Computed values

With HSE06@PBE, we obtain for ordered Mg<sub>0.5</sub>Zn<sub>0.5</sub>WO<sub>4</sub> [P2] a calculated direct gap E<sub>g</sub>,dir of 5.018 eV.

Calculations on CaF2-type cobalt disilicide with WC yield an atomic volume of 12.7 Å³/atom. When it is measured, the volume is 12.87 Å³/atom (diffraction).

With PBEsol, we obtain for Rh<sub>5</sub>B<sub>4</sub> [P6<sub>3</sub>/mmc] (P = 4 GPa) a unit-cell parameter a of 3.308 Å, a c-axis lattice parameter of 20.00 Å, a crystal density of 9.774 g/cm³, an average nearest-neighbor distance ⟨d<sub>NN</sub>⟩ of 2.114 Å, a shortest center-to-vertex distance in the B coordination polyhedron of 2.063 Å and a maximum distance from B to its first-shell neighbors of 2.270 Å. Experimentally, Rh5B4 (hexagonal, P63/mmc) at ambient pressure has a = 3.306, c = 20.394 Å and a density of 9.6 g/cm³ (theoretical density from lattice).

With GFN1-xTB (tight binding), we obtain for ordered Sn<sub>0.1</sub>Si<sub>0.4</sub>Ge<sub>0.5</sub> [Cm] (+0.75% [010] uniaxial strain) a strain energy of 0.372 meV per atom and a stress along the uniaxial loading direction (positive for tension) of 0.680 GPa.

With PBEsol, we obtain for cubic Laves phase SrPd<sub>2</sub> a DOS near E<sub>F</sub> (about ±0.2 eV) of 0.482 states/eV per atom.

Calculations on Cs<sub>2</sub>CdS<sub>2</sub>O<sub>6</sub> [R-3m] with HSE06@PBE yield a calculated direct gap E<sub>g</sub>,dir of 5.187 eV.

With PET-OMat-S (machine-learned potential), we obtain for Cu2NiSn [F-43m] a frequency of the lowest Γ-point optical mode (negative values denote imaginary frequencies) of 140.1 cm⁻¹.

With SevenNet-l3i5 (machine-learned potential), we obtain for SrMg<sub>2</sub>F<sub>6</sub> [P-3m1] a heat of formation of -3.54 eV atom⁻¹.

With r2SCAN, we obtain for Cd<sub>2</sub>SO [P4/mmm] (remark: doubtful: it includes the strain energy of another functional's geometry) a heat of formation of -0.79 eV atom⁻¹.

With PBE+D3(BJ), we obtain for ordered Hf<sub>0.5</sub>Zr<sub>0.5</sub>Se<sub>2</sub> [C2/m] (sheared by +6.75% between the [010] and [001] axes) (remark: without LO-TO splitting) a maximum zone-center phonon frequency (no LO-TO splitting) of 239 cm⁻¹.

Calculations on Na3AsSe3 [P213] with PBEsol yield a m<sub>e</sub>* of 1.82 m₀.

Calculations on AuCuSn<sub>2</sub> [P-3m1] ((10-10) biaxial strain, ε = -0.8%) with PBE yield a calculated VBM–CBM gap of 0.00 eV.

Calculations on Ta<sub>2</sub>NbC<sub>3</sub> [Immm] with PBEsol yield a maximum distance from Ta to its first-shell neighbors of 2.223 Å.

With PBE, we obtain for MgLa<sub>2</sub>WO<sub>6</sub> [R-3] ((11-20) biaxial strain, ε = +2.4%) a DOS near E<sub>F</sub> (about ±0.2 eV) of 0.583 states/eV per atom, a strain energy of 10.08 meV per atom and a mean in-plane stress σ<sub>∥</sub> (positive = tensile) of 4.902 GPa.

With PBEsol, we obtain for InGa5P6 [Cm] a hole conductivity effective mass (directional harmonic mean) of 0.197 m₀.

Calculations on Ag<sub>3</sub>Au<sub>5</sub> [I4/mmm] with EAM (force field) yield an elastic stiffness coefficient c<sub>44</sub> of 49.38 GPa.